Computed values

Experimentally, unstrained ZnSe (phase not stated) has a band gap of 2.81 eV (single crystal, 80 K, direct, optical absorption). When ZnSe (P4/nmm) (+3% biaxial strain in the (001) plane) is calculated with GGA-PBE, the theoretical band gap is 1.1 eV.

When RuVO4 (P2_1/c) is calculated with SevenNet-0 (machine-learned potential), the shear modulus (Hill average) is 66.56 GPa, the Young's modulus (Hill average) is 183.8 GPa, the Poisson's ratio (Hill average) is 0.381, the longitudinal speed of sound in a polycrystal is 7.498 km/s, the transverse speed of sound in a polycrystal is 3.292 km/s and the elastic Debye temperature is 518.3 K.

When K2S (Fm-3m) is measured, the volume is 33.65 Å³/atom (diffraction). When dipotassium sulfide (Pnma) is calculated with PET-OMAD-S (machine-learned potential), the volume is 30 Å³ per atom.

We ran PBE+U on AgMgHBr2 (P2/m) (remark: doubtful) and found that its electron effective mass is 0.42 electron masses.

When Ni (Fm-3m) is measured, the shear modulus is 77 GPa (annealed), the Young's modulus is 207 GPa (fcc, average) and the C11 is 248.1 GPa (fcc, 298 K). When γ-nickel is calculated with GGA-PBEsol, the density of states within about 0.2 eV of the Fermi level is 1.618 states/eV per atom, the mean Fermi velocity is 2.940 10⁵ m/s, the spin polarisation near the Fermi level is -79.19 %, the shear modulus (Hill average) is 110.5 GPa, the Young's modulus (Hill average) is 285.7 GPa and the elastic constant C11 is 322.4 GPa.

We ran LDA on VN (P63/mmc) and found that its density of states within about 0.2 eV of the Fermi level is 0.462 states/eV per atom.

When MnFe2Ni3 (Pmmm) is calculated with r²SCAN (remark: doubtful: it relaxed to a cell whose proportions differ from the given one's by over 8%), the volume is 12 Å³ per atom.

We ran HSE06@PBE on ZnGaPS (R3m) (-1.5% biaxial strain in the (0001) plane, other dimensions held) and found that its theoretical band gap is 2.6 eV.

We ran LDA on AuCuSn8 (C222) and found that its density of states within about 0.2 eV of the Fermi level is 0.453 states/eV per atom.

We ran GGA-PBEsol on C15 YIr2 (Fd-3m) (+1% biaxial strain in the (001) plane, other dimensions held) and found that its mean distance to the nearest neighbour is 2.812 Å, its shortest distance from Ir to its first shell of neighbours is 2.662 Å and its longest distance from Ir to its first shell of neighbours is 2.676 Å.

When MnNbO2S2 (Pm) (at 8 GPa) is calculated with PW91 (remark: doubtful), the volume is 14 Å³ per atom.

When HfGeSi2O8 (Pmmm) is calculated with HSE06@PBE, the theoretical band gap is 3.5 eV.

When Ba2LaPaO6 (Fm-3m) is calculated with GGA-PBEsol, the formation energy is -3.3 eV per atom.

When ordered CoGe0.5Si0.5 (P2_1) (+0.5% biaxial strain in the (001) plane) is calculated with GGA-PBEsol, the volume is 11 Å³ per atom.

When B2NP (P3m1) (+1% biaxial strain in the (11-20) plane) is calculated with GGA-PBE, the energy relative to the unstrained cell is 2.956 meV/atom and the mean in-plane stress, positive in tension is 5.422 GPa.

As measured, LiBr (Fm-3m) has a band gap of 7.6 eV (NaCl structure). When rock-salt lithium bromide (Fm-3m) is calculated with rSCAN, the theoretical band gap is 5.8 eV.

When ZrReS3Te (P3m1) (+2.4% biaxial strain in the (0001) plane) is calculated with PBE+D3(BJ), the volume is 21 Å³ per atom.

When a two-dimensional structure of CaPb3I8 (+1.5% biaxial strain in its plane) is calculated with GGA-PBE, the ionization energy is 6.5 eV.

When Li2GeMoO6 (R-3) is calculated with optB88-vdW, the electron effective mass is 0.99 electron masses.

When Ga2S2Te (I4/mmm) is calculated with PET-MAD-S 1.6 (machine-learned potential), the formation energy is -0.1 eV per atom.

When lanthanum disilicide (I4/mmm) is calculated with GGA-PBEsol, the density of states within about 0.2 eV of the Fermi level is 0.486 states/eV per atom, the mean Fermi velocity is 6.451 10⁵ m/s, the Drude plasma energy (mean over directions) is 5.074 eV, the Drude plasma energy (in the basal plane) is 4.953 eV, the Drude plasma energy (along c) is 5.306 eV and the resistivity times mean free path, ρλ (mean over directions) is 14.92 10⁻¹⁶ Ω m².

When a two-dimensional structure of ordered In0.5Ga0.5Se is calculated with r²SCAN, the electron effective mass is 0.17 electron masses.

When InGa2P3 (P3m1) (-1.2% biaxial strain in the (11-20) plane) is calculated with PET-OMAD-S (machine-learned potential), the volume is 22 Å³ per atom.

We ran PET-OMat-S (machine-learned potential) on Sc2GaN3 (I4/mmm) and found that its volume is 11 Å³ per atom.